First-principles data

Formula	Symmetry	Case	Theory	Remark	ω_max(Γ) [cm^-1]	experimental value
BaAg2Sn2	I4/mmm	under biaxial strain of +1.5% in the (100) plane, other dimensions fixed	r²SCAN	without LO-TO splitting	138	-
HgTe	F-43m	under biaxial strain of -4.5% in the (001) plane, other dimensions fixed	r²SCAN	without LO-TO splitting	129	HgTe (zinc blende, F-43m): highest zone-centre phonon 116 cm⁻¹ (film, 1.5 K, resonant Raman scattering)
ordered CaZnGe0.5Sn0.5	P-6m2	using the Sr2Zn2GeSn cell parameters	HSE	without LO-TO splitting	210	-
ordered Sn0.1Si0.3Ge0.6	Cm	P = 2 GPa	PET-OMat-S (machine-learned potential)	without LO-TO splitting	395	-
zircon LuVO4	-	under biaxial strain of +2.4% in the (001) plane, other dimensions fixed	GGA-PBEsol	without LO-TO splitting	870	unstrained LuVO4 (I41/amd): highest zone-centre phonon 901 cm⁻¹ (Raman)
MgRhZn	Amm2	-	r²SCAN	without LO-TO splitting	332	-
ordered Al0.25In0.75N	P-43m	using the ScIn3N4 cell parameters	GGA-PBEsol	without LO-TO splitting	568	-
LaNiPdAs2	I-4m2	biaxially strained by +0.5% in the (110) plane	HSE	without LO-TO splitting	229	-
In2BNAs2	P3m1	-	LDA	without LO-TO splitting	979	-
CdI2-type SiS2	-	-	PET-OMat-S+D3(BJ) (machine-learned potential)	without LO-TO splitting	574	SiS2 (bulk chain structure of edge-sharing tetrahedra, Ibam): highest zone-centre phonon 630 cm⁻¹ (Raman)
B1 InAs	-	uniaxial [110] strain of -4.5%, laterally clamped	GFN1-xTB (tight binding)	without LO-TO splitting	252	unstrained InAs (F-43m): highest zone-centre phonon 216.3 cm⁻¹ (Raman line scan)
LuOsSi3	I4mm	-	optPBE-vdW	without LO-TO splitting	422	-
beta-BaZrF6	-	under biaxial strain of +3% in the (001) plane, other dimensions fixed	r²SCAN	without LO-TO splitting	532	-
Cd2HgS2Te	Imm2	-	GGA-PBEsol	without LO-TO splitting	274	-
CaLaGa4	Imm2	-	HSE	without LO-TO splitting	208	-
ordered LaTa0.5Nb1.5Co2	C222	-	r²SCAN	without LO-TO splitting	260	-